Simulation summary

crystal	symmetry	system	theory	remark	result	expt.
SiGe	Cm	-	DFT-PBEsol	-	calculated energy gap between occupied and unoccupied states 0.000 eV	-
Ge3Si	P3m1	neutral lithium at an interstitial site, 36-atom supercell, Ge-rich conditions	DFT-r2SCAN	-	energy of formation 0.21 eV	-
FePd3Cu3Al	P-4m2	gallium incorporated on the copper sublattice (next to 4 Al, 4 Cu and 4 Pd), x_Ga = 8.33%	WC	-	density of electronic states g(E) within roughly 0.4 eV on either side of the Fermi level 0.610 states/eV per atom; spin polarization near EF -53.83 %; total spin magnetic moment of the cell 14.2 Bohr magnetons; largest local spin magnetic moment μ_spin 3.228 Bohr magnetons	-
Fe2Co2PtNi7	Pmm2	copper incorporated on the nickel sublattice (site 4 of 7), x_Cu = 14.3%	DFT-PBEsol	-	length of lattice vector a 3.527 angstrom; cell length b 3.558 angstrom; avg. dopant–NN distance (12 neighbors) 2.520 angstrom; change in cell volume per atom 0.715 %	-
Pb2SSe	P4/nmm	antimony incorporated on the sulfur sublattice, 1 out of 8	revTPSS	doubtful: the smearing may have much effect on the result	total spin magnetic moment of the cell 0.002 Bohr magnetons; largest local spin magnetic moment μ_spin 0.000 Bohr magnetons	-
Hf3Si2	P4/mbm	Zr substituting for Hf (6-fold site), 1 in 18	vdW-DF2	-	density of electronic states g(E) within roughly 0.4 eV on either side of the Fermi level 0.676 states/eV per atom	-
monoclinic ZrO2	-	-	DFT-PBE	-	volume 12.0 Å³ per atom	volume 11.88 Å³/atom (diffraction)
Ga2AlNAs2	Pm	neutral native aluminum interstitial, supercell size: 24 atoms, reference: pure elements	PBE+D4	doubtful: it includes the strain energy of another functional's geometry	energy of formation 1.56 eV	-
ZrPtSe3Te	P3m1	neutral zirconium-on-platinum antisite, supercell size: 24 atoms, reference: pure elements	r2SCAN+D3(BJ)	-	energy of formation -1.84 eV	-
Si5C2Ge3	I-4m2	-	MACE-MPA-0 (machine-learned potential)	doubtful: it relaxed to a cell whose proportions differ from the given one's by over 8%	VRH shear modulus G 35.28 GPa; E_Hill 93.99 GPa; elastic constant C11 116.7 GPa; elastic constant C12 64.28 GPa; elastic constant C13 87.00 GPa; elastic constant C33 155.6 GPa	-
GeSiO4	Cmmm	neutral native oxygen interstitial, simulation box of 24 atoms	WC	-	calculated largest energy gap near the Fermi level 2.414 eV; calculated energy gap between occupied and unoccupied states 2.414 eV	-
TaNb2CN2	Immm	-	vdW-DF-cx	-	density of electronic states g(E) within roughly 0.2 eV on either side of the Fermi level 0.419 states/eV per atom	-
PbSi5C6	Cm	-	DFT-r2SCAN	doubtful	effective mass of electrons 0.31 mₑ	-
In2PAs	P3m1	-	r2SCAN+D3(BJ)	-	calculated lowest direct band-gap energy E_dir 0.579 eV	-
Ge2SSe	Pmc21	sheet, 4L	rev-vdW-DF2	-	cleavage energy Ecl 0.52 J m-2	-
ZnCdIn4O8	F-43m	-	DFT-PBEsol	doubtful	harmonic mean of the directional hole effective masses 2.761 mₑ	-